Calculated properties

r2SCAN meta-GGA gives Ti3Co8Al (Pmmm) (remark: doubtful: it relaxed to a cell whose proportions differ from the given one's by over 8%) an atomic volume of 11.8 Å3/atom.
SCAN gives Al8NiCoRh6 (I4/mmm) (remark: doubtful: it includes the strain energy of another functional's geometry) an energy of mixing ΔE_mix (reference states: Rh3CoAl4 and Rh3NiAl4, both in space group P4/mmm) of 7.832 meV atom⁻¹.
r2SCAN meta-GGA gives neutral V_{Si} in MnMgSi (P4/nmm) (24-atom cell, from the pure elements) (remark: doubtful) a ΔEf of 2.07 eV.
HSE06 hybrid DFT predicts that the (110) surface of Sc3Si (Pnma) (8.2 Å film) has a calculated band-gap energy of 0.00 eV.
r2SCAN meta-GGA gives Co5Pt4Mn (P4/m) a near-Fermi-level density of states (DOS, window half-width ≈ 0.4 eV) of 0.986 states/eV per atom, a spin polarization near EF of -62.83 % and a largest on-site spin moment of 3.573 μ_B.
DFT (PBEsol) predicts that neutral V_{In} (next to 6 In and 6 Mg) in In3Mg2 (R-3m) (35-atom cell, In-rich) (remark: doubtful: it relaxed to a cell whose proportions differ from the given one's by over 8%) has a ΔEf of 0.81 eV.
r2SCAN meta-GGA predicts that a neutral Ga-on-Si antisite in RuCoGaSi (F-43m) (32-atom cell) has a mean outward NN displacement Δr around the defect of 0.051 Å and a max. displacement of host atoms of 0.054 Å.
HSE06 hybrid DFT predicts that In6SrBa4 (P-6m2) has a near-Fermi-level density of states (DOS, window half-width ≈ 0.4 eV) of 0.592 states/eV per atom.
HSE06 hybrid DFT gives neutral Ga_{As} (site 3 of 5) in Ga7As5Sb2 (P1) (28-atom cell, from the pure elements) (remark: doubtful: it includes the strain energy of another functional's geometry) a ΔEf of 2.23 eV.
DD-PBE0 gives B-V2O5 (C2/c) a calculated widest DOS gap near the Fermi level EF of 2.233 eV and a calculated ε(lowest unoccupied) − ε(highest occupied) of 2.233 eV. Experiment gives V2O5 (orthorhombic layered (Pmmn)) an optical gap of 2.38 eV (optical reflectance).
DFT (PBEsol) predicts that a (101)-oriented In2MgPo4 surface (I-42m) (5.7 Å film) has a γ_surf of 0.24 J m⁻².
DFT-LDA predicts that Ta_{Nb} (site 2 of 2) in SnNb3S6 (P6_322) (1 in 12) (remark: doubtful: it includes the strain energy of another functional's geometry) has a substitution energy E_sub of 0.04 eV.
HSE06 hybrid DFT gives CaSr2NAs (Imma) an a of 7.167 Å, a lattice parameter b of 9.453 Å and a c lattice constant of 7.250 Å.
r2SCAN meta-GGA gives a (100)-oriented ZnAcAsO surface (P4/nmm) (4.1 Å film) an electron affinity χ of 2.95 eV.
HISS gives Mn2PtPd2Co4 (C2/m) a magnetic moment per atom of 1.86 μB/atom.
DFT (PBEsol) predicts that GaPd9Zr2 (P4/mmm) has a near-Fermi-level density of states (DOS, window half-width ≈ 0.4 eV) of 0.386 states/eV per atom.
r2SCAN+D3(BJ)-ATM predicts that a (110)-oriented Cu3SrGe2 surface (C2/m) (7.8 Å film) (remark: doubtful: it includes the strain energy of another functional's geometry) has a γ_surf of 1.27 J m⁻².
TM gives Hg_{Al} (site 1 of 2) in Al3Cu (I4/mmm) (1 in 24) (remark: doubtful: it includes the strain energy of another functional's geometry) a substitution energy E_sub of 0.48 eV.
HSE06 hybrid DFT gives a (10-10)-oriented ZnCuY surface (P-62m) (18.3 Å film) a calculated band-gap energy of 0.00 eV.
r2SCAN meta-GGA gives Cu2Co5Ru (P-6m2) a near-Fermi-level density of states (DOS, window half-width ≈ 0.4 eV) of 0.809 states/eV per atom, a spin polarization near EF of -46.43 % and a largest on-site spin moment of 1.836 μ_B.
DFT (PBEsol) gives Zn_{Rh} in Al2Rh4FeMn (P4/mmm) (1 in 16) a near-Fermi-level density of states (DOS, window half-width ≈ 0.4 eV) of 0.572 states/eV per atom, a spin polarization near EF of -35.92 %, a net magnetic moment of the simulation cell (spin only) of 34.2 μ_B and a largest on-site spin moment of 3.634 μ_B.
PET-OMAD-S (machine-learned potential) predicts that Sb_{Ge} in Y8CGe3Te4 (R-3m) (1 in 6) has a substitution energy E_sub of -0.49 eV.
r2SCAN meta-GGA predicts that a (010) thin film of Al2Sr3Ge2 (about 7 Å thick, with Sn for the outermost Al) has a near-Fermi-level density of states (DOS, window half-width ≈ 0.2 eV) of 0.751 states/eV per atom.
DFT-LDA gives neutral V_{P} (next to 2 Al and 2 In) in Al7InP3As5 (Cm) (48-atom cell) (remark: doubtful) a net magnetic moment of the simulation cell (spin only) of 0.229 μ_B and a largest on-site spin moment of 0.051 μ_B.